Task: estimate the N12-SX result for monoclinic K₂SrCdNiS₄ [Cm, monoclinic].
Answer: largest spin moment on one atom 1.511 μB

Q: What does mTASK give for MnAl2Te4 [I-42m] (+1.12% shear strain between [001] and [110])?
A: The largest spin moment on one atom is 4.591 μB.

Q: What does LDA+U give for triclinic Cs₃CuF₆ [P1̄, triclinic] (2 GPa)?
A: The largest spin moment on one atom is 1.092 μB.

Task: estimate the PBEsol+SOC result for orthorhombic CuSiO₃ (copper metasilicate) [Pmma, orthorhombic] (+1% (001) biaxial strain, out-of-plane dimension fixed) (remark: not the ground state).
Answer: largest spin moment on one atom 0.634 μB and largest orbital moment on one atom, in size 0.066 μB

Task: estimate the DFT (LDA) result for Mn2OSe [Fdd2].
Answer: largest spin moment on one atom 4.402 μB

Task: estimate the PBEsol+SOC result for NiO [R-3m] (-3% uniaxial strain along [1-100], other dimensions held).
Answer: largest spin moment on one atom 1.235 μB and largest orbital moment on one atom, in size 0.114 μB
In experiments on unstrained NiO (rhombohedral, R-3m), the ordered moment is 2 μB (for Ni, neutron diffraction).

Q: What does DFT-r2SCAN give for Ba2LaRuO6 [P-1] (at 8 GPa) (remark: not the ground state)?
A: The largest spin moment on one atom is 1.785 μB.
In the lab, Ba2LaRuO6 (P-1) at ambient pressure shows an ordered moment of 1.96 μB (powder, for Ru, neutron diffraction).

Task: estimate the SOGGA result for rhombohedral Ba₂OsBiO₆ [R3̄, rhombohedral] (remark: not the ground state).
Answer: largest spin moment on one atom 1.976 μB

Task: estimate the DFT-PBEsol result for cubic Fr₂MoAgCl₆ [Fm3̄m, cubic] (in the unit cell of Fr₂MoAgBr₆).
Answer: largest spin moment on one atom 2.219 μB

Task: estimate the LAK result for cubic Fr₂MnCl₆ [Fm3̄m, cubic].
Answer: largest spin moment on one atom 3.109 μB

Q: What does PBEsol+SOC give for triclinic ZnFeP₂O₇ [P1, triclinic]?
A: The largest spin moment on one atom is 3.565 μB and the largest orbital moment on one atom, in size is 0.115 μB.

Task: estimate the WC result for hexagonal Cd₂MnS₃ [P6₃mc, hexagonal] (under biaxial strain of +2% in the (112̄0) plane) (remark: not the ground state).
Answer: largest spin moment on one atom 4.555 μB

Task: estimate the AM05+U result for monoclinic Ca₄CdCuO₆ [C2/m, monoclinic].
Answer: largest spin moment on one atom 0.522 μB

Q: What does HISS give for monoclinic K₂CuF₂Br₂ [C2/m, monoclinic]?
A: The largest spin moment on one atom is 0.795 μB.

Q: What does DFT-PBEsol give for AuCrO2 [P63/mmc] (remark: not the ground state)?
A: The largest spin moment on one atom is 2.522 μB.

Q: What does HISS give for paramontroseite vanadium dioxide [Pnma, orthorhombic] (+5.4% [001]/[100] shear strain)?
A: The largest spin moment on one atom is 0.874 μB, the energy relative to the unstrained cell is 4.917 meV/atom and the shear stress is 2.755 GPa.

Task: estimate the vdW-DF-cx result for rhombohedral ZnCrF₆ [R3̄, rhombohedral].
Answer: largest spin moment on one atom 1.827 μB

Q: What does AM05 give for rhombohedral TaIrCoAl [R3m, rhombohedral]?
A: The largest spin moment on one atom is 1.241 μB.

Task: estimate the DFT-PBEsol result for NdNi4Cd [F-43m].
Answer: largest spin moment on one atom 2.986 μB

Q: What does LDA+U give for trigonal ZrVBr₆ [P3̄1m, trigonal] (4.5 GPa)?
A: The largest spin moment on one atom is 2.482 μB.

Q: What does PBEsol+SOC give for hexagonal CsNdS₂ [P6₃/mmc, hexagonal] (under biaxial strain of +1.5% in the (0001) plane)?
A: The largest spin moment on one atom is 2.872 μB and the largest orbital moment on one atom, in size is 1.987 μB.

Task: estimate the DFT-PBEsol result for CoCu2In2 [P3m1] (at 8 GPa) (remark: doubtful).
Answer: largest spin moment on one atom 0.000 μB

Q: What does AM05 give for triclinic NiWO₄ (nickel tungstate) [P1̄, triclinic] (remark: not the ground state)?
A: The largest spin moment on one atom is 1.508 μB.
As measured, NiWO4 (P2/c) has an ordered moment of 2.25 μB (single crystal, for Ni, single-crystal neutron diffraction).

Q: What does r2SCANh give for monoclinic V₃GaO₈ [Cm, monoclinic] ([010] axis strained by -3.6%, remaining dimensions unchanged)?
A: The largest spin moment on one atom is 0.739 μB, the energy relative to the unstrained cell is 13.79 meV/atom and the uniaxial stress, positive in tension is -11.18 GPa.

Task: estimate the DFT-HSE06 result for tetragonal NaPVO₄ [I4̄, tetragonal].
Answer: largest spin moment on one atom 2.637 μB

Task: estimate the HISS result for K2CoF2Br2 [C2/m].
Answer: largest spin moment on one atom 2.648 μB

Task: estimate the r2SCAN+rVV10 result for monoclinic CaFeOS [P2₁, monoclinic] (under biaxial strain of +1.2% in the (100) plane).
Answer: largest spin moment on one atom 3.219 μB

Task: estimate the DFT-r2SCAN result for orthorhombic Li₃CoO₄ [Cmmm, orthorhombic] (remark: not the ground state).
Answer: largest spin moment on one atom 1.262 μB

Q: What does PBE0 give for tetragonal AgMn₂GaSe₄ [I4̄2m, tetragonal] (in the unit cell of AgCd₂GaSe₄)?
A: The largest spin moment on one atom is 4.622 μB.

Q: What does DFT-r2SCAN give for rhombohedral BiFeO₃ (bismuth ferrite) [R3̄c, rhombohedral]?
A: The largest spin moment on one atom is 4.075 μB.
In experiments on BiFeO3 (R3c), the ordered moment is 3.75 μB (for Fe).

Task: estimate the HISS result for CdMnSn [P4/nmm] (remark: not the ground state).
Answer: largest spin moment on one atom 4.462 μB

Q: What does PBE0 give for monoclinic NiGa₂S₄ (nickel gallium sulfide) [C2/m, monoclinic] (uniaxial strain ∥ [010]: -3%)?
A: The largest spin moment on one atom is 1.551 μB.